Calculated properties

We ran DFT-PBEsol on NaLi3H4Se4 in P2, No. 3 and found that its formation energy is -0.6 eV per atom.
When Fe2CoPtB2 (110) in Fmm2, No. 42 (5.5 Å film) is calculated with DFT-r2SCAN, the work function is 4.4 eV.
We ran DFT-PBEsol on Co2ZnAl3 (110) in P4/mmm, No. 123 (4.0 Å film) and found that its net magnetic moment is 0.2 μB per atom.
We ran MGGAC on Mn2Ni12AlCd in I4/mmm, No. 139 and found that its density of states within about 0.4 eV of the Fermi level is 0.614 states/eV per atom, its spin polarisation near the Fermi level is -40.79 % and its largest spin moment on one atom is 3.690 μB.
We ran HSE12s on Hf2ZrCoCu2Al3 (010) in Amm2, No. 38 (22.3 Å film) and found that its density of states within about 0.2 eV of the Fermi level is 0.527 states/eV per atom.
When Sc2MnNi3 in P63/mmc is calculated with DFT (LDA) (remark: doubtful: it includes the strain energy of another functional's geometry), the formation energy is -0.4 eV per atom.
Experimentally, InBr2 (Pnna) has a = 7.976, b = 10.366, c = 10.388 Å (single crystal, single-crystal diffraction, on the paper's own axes) and a density of 4.22 g/cm³. When indium dibromide (InBr2) in Pnna, No. 52 is calculated with DFT-HSE06, the lattice constant a is 8.023 Å, the lattice constant b is 10.74 Å, the lattice constant c is 10.75 Å, the density is 3.938 g/cm³, the mean distance to the nearest neighbour is 2.681 Å and the shortest distance between two atoms is 2.522 Å.
When Mg5MnS6 in C2/m, No. 12 is calculated with DFT-HSE06, the calculated widest gap near the Fermi level is 3.044 eV, the calculated gap between filled and empty levels is 3.044 eV and the largest spin moment on one atom is 4.576 μB.
We ran DFT-r2SCAN on the (100) surface of Ca2NbN3 in C2/c (9.2 Å film) and found that its electron affinity is 2.6 eV.
We ran DFT-HSE06 on In2Al3As3Sb2 in I-4m2, No. 119 and found that its lattice constant a is 6.039 Å, its lattice constant b is 6.039 Å, its lattice constant c is 30.25 Å, its density is 4.690 g/cm³, its mean distance to the nearest neighbour is 2.589 Å and its mean distance from In to its 4 nearest neighbours is 2.639 Å.
We ran PET-OMat-S (machine-learned potential) on MoCuAl2 in P4/mmm, No. 123 and found that its formation energy is -0.2 eV per atom.
We ran DFT-HSE06 on LiLuSTe in P3m1, No. 156 and found that its calculated widest gap near the Fermi level is 2.490 eV and its calculated gap between filled and empty levels is 2.490 eV.